{"compound": "TiCa₄N₄", "space_group": "P1̄", "system": "uniaxially strained by -1% along [001]", "method": "HSE06", "calculated smallest direct gap [eV]": 2.634}
{"compound": "TiSn₂SSe₅", "space_group": "P3m1", "method": "LDA (VWN)", "calculated smallest direct gap [eV]": 0.298}
{"compound": "α-Bi2O3", "space_group": "P21/c", "system": "+2% uniaxial strain along [100]", "experiment": "unstrained Bi2O3 (β, tetragonal, P-421c): band gap 2.58 eV", "method": "evGW0@r²SCAN", "calculated smallest direct gap [eV]": 3.466}
{"compound": "C₈H₆F₃NO", "space_group": "P1̄", "system": "at 3 GPa", "method": "r²SCAN+D3(BJ)", "calculated smallest direct gap [eV]": 3.395}
{"compound": "Cd6BeS3Te4", "space_group": "R3m", "method": "HSE06", "calculated smallest direct gap [eV]": 0.948}
{"compound": "KScHf2O6", "space_group": "P4/mmm", "system": "at 6 GPa", "method": "PBEsol", "calculated smallest direct gap [eV]": 2.135}
{"compound": "InCs₂Cl₅", "space_group": "P4/mmm", "system": "uniaxially strained by +0.5% along [100]", "method": "MN12-SX", "calculated smallest direct gap [eV]": 3.828}
{"compound": "3R-MoSe₂", "experiment": "MoSe2 (P63/mmc): smallest direct gap 1.47 eV (single crystal, optical absorption)", "method": "HSE12", "calculated smallest direct gap [eV]": 2.190}
{"compound": "ordered HfS₁.₅Te₀.₅", "space_group": "C2/m", "method": "r²SCAN+rVV10", "remark": "doubtful: the gap is so narrow that the bands may be crossed or inverted", "calculated smallest direct gap [eV]": 0.288}
{"compound": "SnHgF₆", "space_group": "R3̄", "method": "HSE06", "calculated smallest direct gap [eV]": 4.460}
{"compound": "C4F12O5Sb2", "space_group": "C2/c", "method": "r²SCAN+D4", "calculated smallest direct gap [eV]": 5.001}
{"compound": "Al3GaSe6", "space_group": "Cm", "method": "MGGAC", "calculated smallest direct gap [eV]": 3.172}
{"compound": "GeBr₄", "space_group": "I4̄2m", "system": "at 3 GPa", "method": "RS-DDH", "calculated smallest direct gap [eV]": 4.859}
{"compound": "Sc₂Mg₂O₅", "space_group": "P6₃/mmc", "method": "r²SCANh", "calculated smallest direct gap [eV]": 4.879}
{"compound": "BiLaPb₂O₆", "space_group": "C2/m", "method": "evGW0@r²SCAN", "calculated smallest direct gap [eV]": 3.079}
{"compound": "Al₃Ga₄SbAs₆", "space_group": "R3m", "system": "shear strain of +2.25% between the [112̄0] and [0001] directions", "method": "HSE06", "calculated smallest direct gap [eV]": 0.746, "energy relative to the unstrained cell [meV/atom]": 1.466, "shear stress [GPa]": 0.879}
{"compound": "InAlFe₃Si₃", "space_group": "P1̄", "system": "biaxially strained by +1% in the (001) plane", "method": "HSE06", "calculated smallest direct gap [eV]": 1.113, "energy relative to the unstrained cell [meV/atom]": 2.726, "mean in-plane stress, positive in tension [GPa]": 3.589}
{"compound": "HgCaAs", "space_group": "C2/m", "method": "HSE06", "remark": "doubtful", "calculated smallest direct gap [eV]": 1.089}
{"compound": "LaScO2Se", "space_group": "Cmcm", "method": "r2SCAN", "calculated smallest direct gap [eV]": 2.676}
{"compound": "tellurite (TeO₂)", "system": "uniaxially strained by -0.8% along [001]", "experiment": "unstrained TeO2 (Pbca): optical gap 3.7 eV (optical absorption)", "method": "DD-r²SCANH", "calculated smallest direct gap [eV]": 4.077}
{"compound": "RbKSc2S4", "space_group": "P-6m2", "method": "HSE06", "calculated smallest direct gap [eV]": 3.724}
{"compound": "Zn₄BeSe₃Te₂", "space_group": "Imm2", "method": "r²SCAN0", "calculated smallest direct gap [eV]": 3.151}
{"compound": "Pt₂SbN₃", "space_group": "P2₁", "system": "at the lattice parameters of Pt₂AsN₃", "method": "HSE06", "calculated smallest direct gap [eV]": 1.067}
{"compound": "stibnite Sb2S3", "space_group": "Pnma", "system": "+1.5% biaxial strain in the (100) plane, other dimensions held", "experiment": "unstrained Sb2S3 (Pnma): smallest direct gap 1.72 eV (single crystal, direct, optical absorption)", "method": "mBEEF", "calculated smallest direct gap [eV]": 1.615}
{"compound": "ScHSSe", "space_group": "Cmc2₁", "system": "biaxially strained by +1% in the (010) plane", "method": "r²SCAN+rVV10", "calculated smallest direct gap [eV]": 1.830}
{"compound": "ZrTeS₂", "space_group": "Pm", "system": "biaxially strained by +3% in the (001) plane", "method": "HSE06+D3(BJ)", "calculated smallest direct gap [eV]": 1.126}
{"compound": "ordered In₀.₂₅Al₀.₇₅P", "space_group": "Amm2", "method": "MVS", "calculated smallest direct gap [eV]": 2.030}
{"compound": "GeTeF₆", "space_group": "R3̄", "method": "PBE0", "calculated smallest direct gap [eV]": 2.893}
{"compound": "demicheleite-(Cl) (BiSCl)", "experiment": "band gap 1.89 eV (experimental value quoted from Springer Materials)", "method": "PBEsol+D3(BJ)", "calculated smallest direct gap [eV]": 1.808}
{"compound": "AuCdF₅", "space_group": "P1̄", "system": "biaxially strained by -1.5% in the (001) plane", "method": "GLLB-SC", "calculated smallest direct gap [eV]": 3.947}
{"compound": "ordered Ga₀.₅Al₀.₅P₀.₂₅Sb₀.₇₅", "space_group": "C2", "method": "r2SCAN", "calculated smallest direct gap [eV]": 1.182}
{"compound": "K2MgC2O6", "space_group": "R-3m", "method": "LDA", "calculated smallest direct gap [eV]": 3.957}